Calculated properties

compound  space group  case  functional  remark  result  experiment
InB4N5  Imm2  -  DFT-LDA  doubtful: it includes the strain energy of another functional's geometry  ΔE_f -0.9 eV/atom  -
Zn2Mg2SeTe3  Cm  -  r2SCAN meta-GGA  -  ΔE_f -0.9 eV/atom  -
Ag4Si  Cmmm  -  GGA-PBEsol  without LO-TO splitting  highest phonon wavenumber at q = 0 (without LO–TO splitting) 289 cm-1  -
SrSn2  P-3m1  -  HSE06 hybrid DFT  without LO-TO splitting  highest phonon wavenumber at q = 0 (without LO–TO splitting) 165 cm-1  -
CdZn2Ti3  Cmmm  constrained to the Ti3Zn2Ga lattice  r2SCAN meta-GGA  -  ⟨d_NN⟩ 2.722 Å; ⟨d_NN⟩ (Cd site, 12-fold coordination) 2.807 Å  -
V4W  R-3m  -  r2SCAN meta-GGA  -  DOS within ~0.2 eV of E_F 1.373 states/eV per atom; orientationally averaged unscreened plasma frequency 6.693 eV; basal-plane Drude plasma energy ħω_p 6.919 eV; bare c-axis plasma frequency ω_p,c 6.216 eV; orientation-averaged ρλ product 4.883 10⁻¹⁶ Ω m²; basal-plane ρλ 4.510 10⁻¹⁶ Ω m²  -
NbNaOCl4  C2  -  r2SCAN+D3(BJ)  doubtful  harmonic average of the effective mass of holes over crystal directions 2.847 mₑ  -
MgBaS2O8  R-3  (10-10) biaxial strain, ε = -1.2%  GGA-PBEsol  -  strain-induced change in total energy 1.224 meV per atom; average in-plane stress (tensile positive) -1.322 GPa  -
TaSe4  P4/mcc  -  PET-OMAD-S (machine-learned potential)  -  elastic stiffness constant C44 23.83 GPa; isotropic Poisson ratio (VRH) 0.193; longitudinal wave velocity of the polycrystalline aggregate 3.424 km/s; polycrystalline transverse sound velocity 2.111 km/s; elastic Debye temperature θ_D 247.4 K  -
Zn4Pt4AgCuLa2  P2/m  -  rev-vdW-DF2  -  DOS within ~0.4 eV of E_F 0.439 states/eV per atom  -
Ni8Co  I4/mmm  -  EAM (force field)  without LO-TO splitting  highest phonon wavenumber at q = 0 (without LO–TO splitting) 275 cm-1  -
WMo3O12  P1  (001) biaxial strain, ε = +1.5%  r2SCAN meta-GGA  -  mean atomic volume 13 Å³/atom  -
delafossite copper gallium oxide  R-3m  at a pressure of 5 GPa  HSE06 hybrid DFT  -  calculated direct band gap 3.967 eV  CuGaO2 (Pna21) at ambient pressure: band gap 1.47 eV (powder, diffuse reflectance absorption edge)
GaIn4NAs4  I-4  -  r2SCAN meta-GGA  without LO-TO splitting  highest phonon wavenumber at q = 0 (without LO–TO splitting) 481 cm-1  -
PdF4  Fdd2  -  r2SCAN meta-GGA  -  lowest Γ-point phonon frequency excluding acoustic modes (imaginary reported as negative) 64.14 cm-1; mean electronic dielectric constant ε_∞ 4.038; directionally averaged long-wavelength refractive index 2.009  -
PtRh  Pm-3m  -  rVV10  -  DOS within ~0.2 eV of E_F 1.760 states/eV per atom; mean Fermi speed 3.183 10⁵ m/s  -
RbPS2  Cc  -  MACE-MPA-0 (machine-learned potential)  -  mean atomic volume 32 Å³/atom  -
Cd2Cu2Ba2S5  C2/m  uniaxially strained by +1% along [001]  GGA-PBEsol  doubtful  mean electronic dielectric constant ε_∞ 7.300; directionally averaged long-wavelength refractive index 2.702  -
CaSr2BaS4  P2/m  -  r2SCAN+D3(BJ)-ATM  -  ΔE_f -2.5 eV/atom  -
GaIn3Mg2O8  R-3m  (11-20) biaxial strain, ε = -2.4%  GGA-PBEsol  -  mean atomic volume 12 Å³/atom  -
ZnS (zinc sulfide)  P3m1  (10-10) biaxial strain, ε = -1%  HSE06 hybrid DFT  -  mean atomic volume 20 Å³/atom  unstrained ZnS (16-layer polytype, P63mc): volume 19.78 Å³/atom (diffraction)
Ta4P4TeSe3  C2  -  r2SCAN meta-GGA  -  ΔE_f -0.7 eV/atom  -
MoCs2O2S2  C2/c  (001) biaxial strain, ε = -1.2%  GGA-PBEsol  -  static ε_r 6  -
B1 indium phosphide  -  -  r2SCAN meta-GGA  -  lattice parameter along the a axis 5.500 Å; ρ 5.821 g cm⁻³; ⟨d_NN⟩ 2.750 Å; mean nearest-neighbour (NN) distance of phosphorus for a coordination number of 6 2.750 Å  InP (cubic -43m, F-43m): density 4787 kg/m³